Rb2CaAgF6 [P4/mmm], neutral F vacancy (next to 2 Ca), 30-atom cell
functional: N12
density of states within about 0.4 eV of the Fermi level: 0.178 states/eV per atom

tetragonal Fe3S(100) slab [I-4], 8.9 Å film
functional: r2SCAN meta-GGA
remark: doubtful: it includes the strain energy of another functional's geometry
surface energy: 0.77 J/m²

tetragonal AlPt6Mg [P4/mmm], neutral aluminum vacancy (V_Al), 32-atom cell
functional: mBEEF
density of states within about 0.4 eV of the Fermi level: 0.696 states/eV per atom

In2SSe2 [C2/m], sheet, 1 layer
functional: HSE06+D3(BJ)
calculated band gap: 2.46 eV

orthorhombic ordered Hf0.5Ti1.5CN [Pmmm], neutral nitrogen vacancy (V_N) (next to 2 Hf and 4 Ti), 32-atom cell
functional: DFT (PBEsol)
density of states within about 0.4 eV of the Fermi level: 0.282 states/eV per atom

chalcopyrite CdGeAs2 [I-42d], Zn substituting for Cd, 1 in 10
functional: HSE06 hybrid DFT
calculated widest gap near the Fermi level: 0.480 eV
calculated gap between filled and empty levels: 0.480 eV
measured: undoped CdGeAs2 (I-42d): band gap 0.53 eV

Fe3Co2Pd [P4/mmm], (110) surface, 3.8 Å film
functional: DFT (PBEsol)
mean distance to the nearest neighbour: 2.363 Å
distance between the film's outermost nuclei: 1.935 Å
shortest distance between two atoms: 2.300 Å

trigonal ordered Hg0.25Zn0.75Se(11-20) slab [P3m1], 4.1 Å film
functional: HISS
remark: doubtful: it includes the strain energy of another functional's geometry
surface energy: 0.22 J/m²

triclinic RuY6I10 [P-1]
functional: HSE06 hybrid DFT
lattice constant a: 7.728 Å
lattice constant b: 9.632 Å
lattice constant c: 9.720 Å

tetragonal Ga5MoSc2 [I4mm], zirconium substitutional on scandium (Zr_Sc), 1 in 8
functional: DFT (PBEsol)
substitution energy: 0.20 eV

monoclinic ordered MoSe1.25Te0.75 [Pm], iodine substitutional on tellurium (I_Te) (site 2 of 3), 1 in 6
functional: r2SCAN+D3(BJ)
calculated widest gap near the Fermi level: 0.674 eV
calculated gap between filled and empty levels: 0.000 eV

Zr2AlSi2 [C2/c], (010) surface, 7.8 Å film
functional: DFT (PBEsol)
density of states within about 0.2 eV of the Fermi level: 0.526 states/eV per atom